DFT results

crystal; space group; case; experimental value; functional; remark; result
CaCl2; -; sheet, -1.2% biaxial strain in its plane; -; MACE-MPA-0 (machine-learned potential); -; "E(ε) − E(0) 1.328 meV/atom; avg. in-plane σ2D (tension > 0) -0.360 N/m"
GeSnC2; R3m, #160; -; -; r2SCAN+rVV10; -; "N(E) within ~0.2 eV of EF 0.152 states/eV per atom; average electron speed at the Fermi level 3.993 10⁵ m/s"
4H-copper; -; +1.5% uniaxial strain along [11-20], other dimensions held; -; PET-OMat-S (machine-learned potential); -; lowest Γ-point phonon frequency excluding acoustic modes (imaginary reported as negative) 72.59 cm⁻¹
Hf2ZrNbN4; Cmmm, #65; -; -; PBEsol; -; "a-axis lattice constant 6.337 Å; unit-cell parameter b 8.973 Å; lattice parameter c 3.169 Å; ρ 11.01 g cm⁻³; mean nearest-neighbour (NN) spacing 2.238 Å"
NiZnTi2O6; R3; -3% uniaxial strain along [1-100]; -; PBEsol; doubtful; electron effective mass m* 2.52 m₀
germanium (Ge); -; -; bulk modulus 76.8 GPa; r²SCAN; -; bulk elastic modulus 73 GPa
Heusler TiFe2Sn; Fm-3m; +1% biaxial strain in the (001) plane; unstrained TiFe2Sn (Fm-3m): volume 14.01 Å³/atom (diffraction); CHGNet 0.3.0 (machine-learned potential); -; average volume per atom 14 Å³ per atom
cubic caesium germanium chloride; Pm-3m, #221; -; -; PBEsol; -; electron effective mass m* 0.12 m₀
Y3InAlN5; Cm; -; -; r²SCAN; -; average nearest-neighbor distance at the 6-coordinate Y site 2.434 Å
ScAlN2; P3m1, #156; at 4 GPa; -; HSE03; -; theoretical smallest valence-to-conduction band gap at the same k-point 4.288 eV
zinc silicon nitride (ZnSiN2); R-3m, #166; -; -; PBEsol; -; low-frequency dielectric constant 42
InBP2; P3m1, #156; -; -; revPBE; -; N(E) within ~0.2 eV of EF 0.079 states/eV per atom
TiWAl6; C2/m; +3% uniaxial strain along [010], other dimensions held; -; PBEsol; -; theoretical band gap Eg 0.0 eV
InGa3Al3As7; Cm, #8; -; -; PET-OMAD-S (machine-learned potential); -; E_form -0.3 eV/atom
ScSbSeTe2; -; nanosheet, -0.5% uniaxial strain along a shortest lattice vector; -; HSE06; doubtful; electron affinity χ 4.9 eV
AlB3N4; Pmm2, #25; -; -; r²SCAN; -; theoretical band gap Eg 3.5 eV